First-principles data

Nb2WMoSe8 (space group Pmm2), -0.5% biaxial strain in the (010) plane; r²SCAN+D3(BJ); V/N 21.0 Å^3/atom
tetragonal KLaSn2O6 (space group I-42m, No. 121); PBEsol+D3; V/N 13.4 Å^3/atom
orthorhombic Ag3CuPd2Sn2 (space group Amm2, No. 38); DFT (PBEsol); V/N 16.6 Å^3/atom
rock-salt LuBi (space group Fm-3m), -0.8% uniaxial strain along [111]; MACE-MPA-0 (machine-learned potential); V/N 29.8 Å^3/atom
Sc2HfO5 (space group Cmc21), -2.4% uniaxial strain along [100]; WC; V/N 13.2 Å^3/atom
delta′-NbN; DFT (PBEsol); V/N 10.4 Å^3/atom; vs experiment: volume = 10.55 Å³/atom (diffraction)
tetragonal PdNi3Al4 (space group P4/mmm, No. 123); DFT (PBEsol); V/N 12.4 Å^3/atom
Sn2Sb2Se5 (space group Cm); DFT (PBE); V/N 29.3 Å^3/atom
orthorhombic SiSn2GeO8 (space group Cmm2, No. 35); DFT (r2SCAN); V/N 10.3 Å^3/atom
MgZnSi2O6 (space group Cm); DFT (LDA); V/N 9.8 Å^3/atom
orthorhombic Zn2SnO4 (space group Pbam, No. 55), ε_biax = +0.5% in the (001) plane; DFT (r2SCAN); V/N 11.7 Å^3/atom
trigonal Se (space group P3221); PBE+D3(BJ) (remark: doubtful: it relaxed to a cell whose proportions differ from the given one's by over 8%); V/N 24.4 Å^3/atom; vs experiment: volume = 27.10 Å³/atom (diffraction)